{"compound": "VMoPt4Si6", "space_group": "Pm", "system": "neutral Si vacancy (site 5 of 6), 24-atom cell", "method": "r²SCAN", "average outward relaxation of the first-neighbor shell around the defect [angstrom]": 0.010, "displacement d_max of the most displaced host atom [angstrom]": 0.200}
{"compound": "La2PtAuZn4", "space_group": "Amm2", "system": "Co substituting for Pt, 1 in 4", "method": "GGA-PBEsol", "energy of substitution [eV]": 2.0}
{"compound": "VSn2", "space_group": "#180", "method": "MACE-MPA-0 (machine-learned potential)", "V/N [Å³ per atom]": 20, "lab value": "VSn2 (Fddd): volume = 20.24 Å³/atom (diffraction)"}
{"compound": "Zr2CoNi", "space_group": "#11", "method": "GGA-PBEsol", "average DOS within approximately ±0.2 eV of the Fermi level [states/eV per atom]": 0.838, "G_VRH [GPa]": 37.06, "Hill Young's modulus EH [GPa]": 102.9, "Hill-averaged Poisson ratio": 0.389, "longitudinal acoustic velocity (polycrystalline average) [km/s]": 5.096, "speed of sound (shear waves, polycrystal) [km/s]": 2.173}
{"compound": "RbMgBi", "space_group": "#129", "method": "GGA-PBEsol", "direction-averaged hole mass mh (harmonic mean) [m_e]": 0.398, "G_VRH [GPa]": 12.30, "Hill Young's modulus EH [GPa]": 30.56, "elastic stiffness constant C11 [GPa]": 46.64, "elastic stiffness constant C12 [GPa]": 6.96}
{"compound": "Tl2Cu2SnSe4", "space_group": "#42", "method": "GGA-PBEsol", "remark": "without LO-TO splitting", "top zone-centre optical mode [cm-1]": 231}
{"compound": "FeBi2F8(010) surface", "space_group": "#12", "system": "11.0 Å film", "method": "HISS", "computed electronic band gap [eV]": 4.2}
{"compound": "Nb4SnC2P", "space_group": "#187", "method": "SevenNet-l3i5 (machine-learned potential)", "remark": "without LO-TO splitting", "top zone-centre optical mode [cm-1]": 534}
{"compound": "L12 Pt3Sn", "space_group": "#221", "system": "Pd_{Sn} defect, 1 in 8", "method": "GGA-PBEsol", "average DOS within approximately ±0.4 eV of the Fermi level [states/eV per atom]": 0.615}
{"compound": "Pt2PdTe6", "space_group": "#162", "method": "GGA-PBEsol", "bulk modulus B0 [GPa]": 64}
{"compound": "LaNiGe2(001) surface", "space_group": "#62", "system": "10.5 Å film", "method": "r²SCAN", "mean nearest-neighbour (NN) spacing [angstrom]": 2.527, "distance between the top and bottom atomic planes of the slab [angstrom]": 8.937, "shortest interatomic distance d_min [angstrom]": 2.253}
{"compound": "Sr2ZnPAs", "system": "(100) film, about 14 Å thick (on the ordered crystal's own axes), with Sb for the outermost P", "method": "GGA-PBEsol", "work function [eV]": 3.4}
{"compound": "wurtzite-derived ZnSiN2", "system": "Sb_{Zn} defect, 1 in 8", "method": "PET-OMat-S (machine-learned potential)", "energy of substitution [eV]": 4.5}
{"compound": "SnHf2MoS8", "space_group": "#12", "system": "neutral Li_{i} defect, 24-atom cell, from the pure elements", "method": "r2SCAN+SOC", "remark": "doubtful: it includes the strain energy of another functional's geometry", "formation energy E_f [eV]": -2.5}
{"compound": "Ge3SiC4", "space_group": "#8", "system": "Sn_{C} defect (site 3 of 3), 1 in 16", "method": "HSE", "remark": "doubtful: the k-mesh, or the interpolation on it, may be too coarse", "computed energy of the lowest unoccupied state relative to the highest occupied state [eV]": 0.068}
{"compound": "AgGa2Al5", "space_group": "C2/m", "system": "neutral Ag-on-Al antisite (site 4 of 4), 32-atom cell, from the pure elements", "method": "GGA-PBEsol", "formation energy E_f [eV]": -0.1}
{"compound": "KGdS2", "space_group": "#166", "system": "N_{S} defect, 7.14% N", "method": "HSE", "computed maximum bandgap in the neighbourhood of the Fermi energy [eV]": 2.511, "computed energy of the lowest unoccupied state relative to the highest occupied state [eV]": 0.286, "total spin magnetic moment of the cell [μ_B]": 48, "maximum local spin moment [μ_B]": 6.865, "lab value": "KGdS2 (R-3m): band gap = 3.76 eV (doped, band edge in photoluminescence excitation)"}
{"compound": "Zr3SSe3Te2", "space_group": "#156", "system": "Sb_{Te} defect (site 1 of 2), 1 in 8", "method": "r2SCAN+D3(BJ)", "energy of substitution [eV]": 1.5}
{"compound": "CsZnBr3", "space_group": "#12", "method": "r²SCAN", "V/N [Å³ per atom]": 36}
{"compound": "La2Ti2SiO9", "space_group": "#12", "system": "Mn_{Ti} defect (site 1 of 2), 1 in 4", "method": "HSE", "computed maximum bandgap in the neighbourhood of the Fermi energy [eV]": 3.679, "computed energy of the lowest unoccupied state relative to the highest occupied state [eV]": 3.679, "total spin magnetic moment of the cell [μ_B]": 3, "maximum local spin moment [μ_B]": 2.700}
{"compound": "Mg4Zr2Ag3AuGa4", "space_group": "#6", "method": "r²SCAN", "V/N [Å³ per atom]": 19}
{"compound": "VMoMn4", "space_group": "#216", "system": "neutral vanadium antisite on the Mo site, 24-atom cell, from the pure elements", "method": "GGA-PBEsol", "formation energy E_f [eV]": -0.1}
{"compound": "Ir4Ni4Pd", "space_group": "#139", "method": "HSE", "computed electronic band gap [eV]": 0.0}
{"compound": "Mg5In", "space_group": "Cmmm", "system": "neutral In-on-Mg antisite (site 3 of 3), 36-atom cell", "method": "r²SCAN", "average outward relaxation of the first-neighbor shell around the defect [angstrom]": -0.007, "displacement d_max of the most displaced host atom [angstrom]": 0.056}